* Hg-Mo-Ni-Ir compound Hg2Mo2Ni3Ir (I4mm, #107): DFT-r2SCAN DOS within ~0.4 eV of EF 0.661 states/eV per atom, G_VRH 66.16 GPa, Young's modulus (Voigt–Reuss–Hill average) 177.4 GPa, E_mix (ref. HgMoIr2 and HgMoNi2, both P4/mmm) -0.388 meV per atom, Hill-averaged Poisson ratio 0.341, aggregate compressional wave velocity VP 4.475 km/s
* Hf2TaS3Te3 (Cm), sheet, 1 layer: HSE06+D3(BJ) (remark: doubtful) work function φ 4.67 eV
* ScNi2P2 (scandium nickel phosphide) (I4/mmm, #139), V_Ni^0 center, vs. pure elements, 25 atoms/cell: DFT-r2SCAN E_f 0.63 eV
* V4Pt (R-3m), (10-11) surface, 10.5 Å film: DFT-PBEsol work function φ 3.69 eV
* strontium orthostannate (P4_2/ncm, #138), Ru_Sn center, 1 of 4 replaced: TASK net μ_spin per cell 2 μ_B, largest atomic spin magnetic moment 1.536 μ_B
* Sr-Au-Ga compound Sr2Au3Ga6 (P-62m, #189), (10-10) facet, 6.8 Å thick: DFT-r2SCAN work function φ 3.34 eV
* CuZnTe2 (copper zinc telluride) (P3m1, #156), (11-20) facet, 6.2 Å thick: DFT-PBEsol work function φ 5.29 eV
* Mg2SiO4 (Cmc21), Te substituting for Si, 1 in 10: HISS theoretical largest gap near EF 5.521 eV, theoretical electronic gap between occupied and empty levels 5.521 eV; vs measured: undoped Mg2SiO4 (Pnma): optical gap = 8.4 eV (optical absorption and reflectivity)
* Ti2TaNbO8 (titanium tantalum niobium oxide) (Immm, #71): SevenNet-0 (machine-learned potential) formation energy per atom -2.83 eV/atom
* Nb2Co3Sn (P63/mmc), (10-10) surface, 4.3 Å film: DFT-HSE06 net spin moment 1.05 μB/atom
* ZrS2 (P63mc), As substituting for S (site 1 of 2), 1 in 16: PBE0 theoretical electronic gap between occupied and empty levels 0.000 eV
* Zr-Pt-Ga-Bi compound Zr2Pt2GaBi (I-42d, #122): DFT-PBEsol θD from elastic constants 273.8 K